DFT results

Calculations on the point defect N_O (site 2 of 3) in Ag6Mo2O7F3Cl (P3m1) (1 out of 14) with DFT-r2SCAN yield a ΔE_sub of 4.2 eV.
Calculations on BaAg2BSe4(100) (I-42m) (d_slab = 17.0 Å) with DFT-HSE06 yield a theoretical energy band gap of 0.0 eV.
With DFT-r2SCAN, we obtain for the (101) surface of Cr2B (I4/mcm) (8.1 Å film) a γ_surf of 3.7 J m-2.
With DFT-HSE06, we obtain for the point defect Mo_Ta in TaNb2Al (P4/mmm) (1 out of 8) a ΔE_sub of 0.1 eV.
With DFT-HSE06, we obtain for the (100) surface of LaFe2AlO6 (Imm2) (11.1 Å film) an ionization potential (IP) of 6.4 eV.
Calculations on the point defect Cl_Se in parkerite-type Rh3Bi2Se2 (1 out of 8) with vdW-DF3-opt1 (remark: doubtful: it includes the strain energy of another functional's geometry) yield a ΔE_sub of 0.0 eV.
With DFT-r2SCAN, we obtain for MgLa3Pt2AuIn2 (Amm2) a density of states within about 0.2 eV of the Fermi energy of 0.669 states/eV per atom.
With HISS, we obtain for Ag2NiAu (Cmmm) an atomic volume of 16 Å3/atom.
With DFT-HSE06, we obtain for a neutral Mg-on-Pb antisite (site 1 of 2) in MgPb4Se5 (C2/m) (30-atom cell) a theoretical widest gap in the density of states around EF of 1.234 eV and a theoretical gap between the highest occupied and lowest unoccupied levels of 1.234 eV.
With r²SCAN+D3(BJ), we obtain for ZrSeTe (Cm) a mean spacing of neighbouring layers of 6.542 Å.
Calculations on the point defect I_Se in GdCuOSe (P4/nmm) (1 out of 8) with vdW-DF2 (remark: doubtful) yield a total spin magnetic moment of the cell of 55.22 μB and a maximum local spin moment of 6.689 μB.
Calculations on Y4Fe4InGa (C2/m) with DFT-r2SCAN yield a B0 of 86 GPa.
With DFT-r2SCAN, we obtain for MnPt6Zn5(010) (Cmmm) (d_slab = 6.0 Å) (remark: not the ground state; doubtful) a density of states within about 0.2 eV of the Fermi energy of 0.275 states/eV per atom.
With DFT-HSE06, we obtain for Sc2TiZn3(110) (P4/mmm) (d_slab = 13.7 Å) (remark: doubtful: it includes the strain energy of another functional's geometry) a γ_surf of 1.6 J m-2.
With revTPSS, we obtain for a neutral Sc-on-Pd antisite in Mg2Sc2Pd (I4/mmm) (25-atom cell, from the pure elements) (remark: doubtful: it includes the strain energy of another functional's geometry) a defect formation enthalpy ΔHf of 2.4 eV.
In the lab, HgSe (F-43m) shows a volume of 27.98 Å³/atom (diffraction). Calculations on HgSe (Pnma) with rev-vdW-DF2 yield an atomic volume of 27 Å3/atom.
With DFT-HSE06, we obtain for K8CaSe9 (Cm) (intermediate defect pair) a theoretical widest gap in the density of states around EF of 1.034 eV and a theoretical gap between the highest occupied and lowest unoccupied levels of 1.034 eV.
Calculations on the neutral point defect Vac_Co in TiCoSi (P4/nmm) (24 atoms/cell) with DFT-r2SCAN yield an average outward relaxation of the first-neighbor shell around the defect of -0.031 Å and a largest displacement magnitude among host-lattice atoms of 0.125 Å.
With DFT-r2SCAN, we obtain for the (100) surface of Y2Sb (I4/mmm) (8.7 Å film) a WF of 3.2 eV.
Calculations on Li2MgCoN2 (R3m) with DFT-r2SCAN (remark: not the ground state) yield a Hill-averaged shear modulus GH of 83.95 GPa, a Young's modulus E in the Hill approximation of 203.9 GPa, an elastic constant C11 of 230.2 GPa, an elastic constant C12 of 57.76 GPa, an elastic constant C13 of 70.14 GPa and an elastic constant C33 of 213.1 GPa.
When NiCr2O4 (Fddd) is measured, the ordered moment is 1.83 μB (for Ni, 2 K, neutron powder diffraction). Calculations on tetragonal spinel NiCr2O4 with DFT-PBEsol (remark: doubtful: the cells may be in different spin or electronic states, so their differences needn't come from the stated change) yield a density of states within about 0.4 eV of the Fermi energy of 0.509 states/eV per atom, an electron spin polarization in an energy window around EF of 96.87 % and a maximum local spin moment of 2.369 μB.
Calculations on RhCu5(10-10) (R32) (d_slab = 7.6 Å) with DFT-PBEsol yield a density of states within about 0.2 eV of the Fermi energy of 0.534 states/eV per atom.
Calculations on PdAgF6 (P-1) with DFT-PBEsol (remark: doubtful: the average over energy may be far from the value at the Fermi level itself, and can even change the other way) yield a density of states within about 0.4 eV of the Fermi energy of 0.591 states/eV per atom.
With rev-vdW-DF2, we obtain for the point defect Au_Co in B2 CoGa (1 out of 16) a density of states within about 0.4 eV of the Fermi energy of 0.599 states/eV per atom, an electron spin polarization in an energy window around EF of 14.18 %, a total spin magnetic moment of the cell of 4.293 μB and a maximum local spin moment of 0.332 μB.
With DFT-PBEsol, we obtain for the (010) surface of InBi (Pmmn) (14.1 Å film) a mean nearest-neighbour distance of 3.098 Å, a vertical distance between the film's topmost and bottommost nuclei of 11.14 Å and a shortest interatomic contact of 3.093 Å.
With DFT-r2SCAN, we obtain for CaY2O2(100) (I4/mmm) (d_slab = 7.8 Å) a mean nearest-neighbour distance of 2.430 Å, a vertical distance between the film's topmost and bottommost nuclei of 6.654 Å and a shortest interatomic contact of 2.158 Å.
Calculations on the neutral point defect Vac_Al (next to 4 Al and 12 Mn) in HfMn8Al3 (P3m1) (36 atoms per supercell, pure elements as reference) with DFT-r2SCAN (remark: doubtful) yield a defect formation enthalpy ΔHf of 2.4 eV.
Calculations on TaWV2S8 (Pmm2) with HSE12s yield a maximum local spin moment of 1.666 μB.
Calculations on PtTa2Se6 (C2/m) with rVV10 yield an atomic volume of 23 Å3/atom.
Calculations on Fe4Pt(110) (I4/m) (d_slab = 4.6 Å) with MACE-MPA-0 (machine-learned potential) yield a γ_surf of 2.5 J m-2.
Calculations on the neutral point defect Vac_Zn in BaSrAg2Zn2 (P-3m1) (24 atoms/cell) with DFT-PBEsol yield a density of states within about 0.4 eV of the Fermi energy of 0.623 states/eV per atom.
With sX-LDA, we obtain for InSb2Se(010) (P-1) (d_slab = 7.0 Å) an ionization potential (IP) of 5.1 eV.